DFT results

hexagonal VCl3 (vanadium(III) chloride) in P63/mcm; r²SCAN+rVV10; mean atomic volume: 23.6 Å³ per atom [observed: VCl3 (R-3): volume = 22.62 Å³/atom (diffraction)]
orthorhombic BrCs2H in Pmma; r²SCAN+rVV10; net magnetic moment μ: 0.00 μB/atom
tetragonal As4MgMn5 in P-4m2; r2SCAN (remark: the magnetic order is undecided); maximum on-site magnetic moment: 4.25 Bohr magnetons; magnetic polarization J: 0.00 T; energy of the lowest non-ferromagnetic order relative to the ferromagnetic state: -418 meV per magnetic atom
Sr4Ti3O10 in I4/mmm; r²SCAN+rVV10; K0: 167 GPa
SrMnO3 in P63/mmc; r2SCAN; maximum on-site magnetic moment: 2.37 Bohr magnetons; magnetic polarization J: 0.00 T; energy of the lowest non-ferromagnetic order relative to the ferromagnetic state: -171 meV per magnetic atom [observed: SrMnO3 (cubic perovskite, Pm-3m): ordered moment = 2.6 μB (for Mn)]
rhombohedral La2MgTiO6 (lanthanum magnesium titanate) in R-3; an optimally tuned hybrid (PBE-based, with a spin-orbit correction); offset of the lowest direct gap above the band gap, calculated with the optimally tuned hybrid: 0.05 eV
monoclinic AgNa4Pt4Sn in C2; r2SCAN; theoretical density: 8.52 g cm⁻³; cohesive energy: 3.57 eV atom⁻¹; density of states at the Fermi energy: 0.32 per eV per atom
tetragonal Ni2Si3U in I4/mmm; r2SCAN; E_form: -0.56 eV atom⁻¹
tetragonal InLiSiTe4 in I-4; r2SCAN; E_form: -0.46 eV atom⁻¹
monoclinic KFeS2 (potassium dithioferrate) in C2/c; r²SCAN+rVV10; theoretical density: 2.74 g cm⁻³; formation energy with respect to competing phases: -45 meV per atom; cohesive energy: 4.03 eV atom⁻¹ [observed: density = 2.563 g/cm³]
orthorhombic CoNbP in Pnma; r2SCAN; mean atomic volume: 12.7 Å³ per atom
hexagonal Ir3Os3Ta2 in P63/mmc; PBE; theoretical density: 20.72 g cm⁻³; formation energy with respect to competing phases: 8 meV per atom; cohesive energy: 8.34 eV atom⁻¹; density of states at the Fermi energy: 0.74 per eV per atom